Calculated properties

BEEF-vdW gives the (110) surface of WIr5Al4 (P4/mmm) (8.2 Å film) (remark: doubtful: it includes the strain energy of another functional's geometry) a surface energy of 2.32 J/m².
HISS gives Ti3ZnC2 MAX phase a density of states within about 0.4 eV of the Fermi level of 0.265 states/eV per atom.
MACE-MPA-0 (machine-learned potential) predicts that a Ga dopant on a Sn site (Ga_Sn) (next to 3 S, 2 Se and 1 Te) in ordered SnS0.75Se0.5Te0.75 (Cm) (1/8 substitution) has a substitution energy of 0.02 eV.
r²SCAN predicts that In2Ga2P3As (Pm) has a lattice constant a of 7.027 Å, a lattice constant b of 4.046 Å and a lattice constant c of 13.46 Å.
HSE predicts that the (010) facet of lead zinc sulfide (Pb3Zn2S5) (C2/m) (8.2 Å thick) has a surface energy of 0.15 J/m².
AM05 gives vanadium platinum nitride (V3PtN) (Pm-3m) a density of states within about 0.4 eV of the Fermi level of 0.949 states/eV per atom.
r²SCAN gives a Ca dopant on an Y site (Ca_Y) in YVOSe2 (C2/m) (1/6 substitution) a lattice constant a of 11.52 Å, a lattice constant b of 3.689 Å, a lattice constant c of 8.505 Å, a mean distance from the doped site to its 3 nearest neighbours of 2.369 Å and a change in volume per atom of 0.001 %.
r²SCAN predicts that a F dopant on an O site (F_O) in CsK4CuO2Se (P4/mmm) (1/8 substitution) has a theoretical widest gap near the Fermi level of 1.048 eV and a theoretical gap between filled and empty levels of 0.000 eV.
GGA-PBEsol predicts that the (11-20) facet of FeCo5Pd intermetallic (R3m) (6.3 Å thick) has a mean distance to the nearest neighbour of 2.367 Å, a distance between the film's outermost nuclei of 5.538 Å and a shortest distance between two atoms of 2.298 Å.
GGA-PBEsol predicts that neutral interstitial Li (Li_i) in In2GaBP4 (Pm) (supercell of 32 atoms) (remark: doubtful) has a net spin moment of the cell of 0.500 μB and a largest spin moment on one atom of 0.094 μB.
TASK gives cadmium mercury zinc telluride (Cd2HgZn3Te6) (P31m) a mean electron mass of 0.13 electron masses.
r2SCAN+SOC gives Sn2GeSi (Cm) a density of states within about 0.4 eV of the Fermi level of 0.048 states/eV per atom.
r²SCAN predicts that the (110) facet of potassium silver carbide (KAgC2) (P4/mmm) (14.9 Å thick) has an electron affinity of 2.72 eV.
BLYP predicts that a Cl dopant on an O site (Cl_O) (2-fold site) in potassium yttrium vanadium oxide (K3YV2O8) (P-3m1) (doped with 12.5% chlorine) has a theoretical widest gap near the Fermi level of 2.881 eV and a theoretical gap between filled and empty levels of 0.000 eV.
HSE predicts that the PbSbO2I (100) surface (Cmcm) (11.5 Å thick) has a theoretical band gap of 2.37 eV. In experiments on bulk PbSbO2I (alloy, I4/mmm), the band gap is 2.48 eV (UV/Vis diffuse reflectance).
r²SCAN gives CaCuAs (P-6m2) a volume of 20.1 Å³ per atom.
r2SCAN+D3(BJ)-ATM predicts that Pd substituting for Zn in ZnMoO4 (P2/c) (1 in 4) has a substitution energy of 3.14 eV.
LDA+U predicts that Si substituting for O (4-fold site) in tetragonal SrTiO3 (I4/mcm) (1 in 24) has a net spin moment of the cell of 2 μB and a largest spin moment on one atom of 0.460 μB.
GGA-PBEsol predicts that a Mo dopant on a Cd site (Mo_Cd) in chalcopyrite cadmium tin phosphide (I-42d) (1/8 substitution) has a theoretical gap between filled and empty levels of 0.000 eV.
HISS gives Mg4La2RhAg (Amm2) a density of states within about 0.4 eV of the Fermi level of 0.477 states/eV per atom.
GGA-PBEsol gives Cu2CdGeS3Se (Cm) an energy of formation of -0.41 eV per atom.
GGA-PBEsol predicts that radium iridium platinum selenide (RaIrPtSe6) (P312) has a density of states within about 0.4 eV of the Fermi level of 0.745 states/eV per atom.
r2SCAN+D3(BJ)-ATM predicts that a free-standing 2D crystal of palladium bromide (PdBr3) (C2/m) (1-layer-thick film) (remark: doubtful: the average over energy may be far from the value at the Fermi level itself, and can even change the other way) has a density of states within about 0.2 eV of the Fermi level of 1.458 states/eV per atom.
GGA-PBEsol gives a neutral Zr monovacancy (V_Zr) in scandium silver zirconium selenide (ScAgZrSe4) (Imma) (relative to the pure elements, supercell of 28 atoms) a defect formation energy of 6.62 eV.
GGA-PBEsol gives an In dopant on a Si site (In_Si) in lanthanum gold silicide (LaAu6Si2) (P4/mmm) (1/8 substitution) a density of states within about 0.4 eV of the Fermi level of 0.336 states/eV per atom.
AM05 gives GeGaF5 (C2/c) a mean electron mass of 0.92 electron masses.
r²SCAN gives a Pb dopant on a Mn site (Pb_Mn) (site 2 of 2) in chromium manganese sulfide (CrMn3S6) (R-3) (1/9 substitution) a lattice constant a of 6.175 Å, a lattice constant c of 16.71 Å, a mean distance from the doped site to its 6 nearest neighbours of 2.769 Å and a change in volume per atom of 4.308 %.
SCAN+rVV10 gives neutral antisite Pd on the Pt sublattice (Pd_Pt) (site 1 of 4) in Pt9Pd2Au intermetallic (P4/mmm) (relative to the pure elements, supercell of 24 atoms) (remark: doubtful: it includes the strain energy of another functional's geometry) a defect formation energy of -0.28 eV.
PBEsol+DMFT predicts that MnCoPdNi intermetallic (P42/mmc) has a largest lasting moment of a d shell in the paramagnet of 3.752 μB and a largest instantaneous moment of a d shell of 3.871 μB.
r2SCAN+SOC gives a neutral Mo monovacancy (V_Mo) (site 1 of 2) in tungsten molybdenum aluminum nitride (WMo2AlN4) (P3m1) (supercell of 32 atoms) a density of states within about 0.4 eV of the Fermi level of 0.401 states/eV per atom.
HSE predicts that the (110) facet of gallium vanadium oxide (Ga2V2O7) (C2/m) (14.6 Å thick) has a net moment of 0.18 μB per atom.
rMS-RPBEl predicts that a neutral Hf monovacancy (V_Hf) (site 1 of 2) in Hf3FePt12 intermetallic (P4/mmm) (supercell of 32 atoms) has a density of states within about 0.4 eV of the Fermi level of 0.621 states/eV per atom, a spin polarisation near the Fermi level of -8.54 %, a net spin moment of the cell of 9.816 μB and a largest spin moment on one atom of 3.585 μB.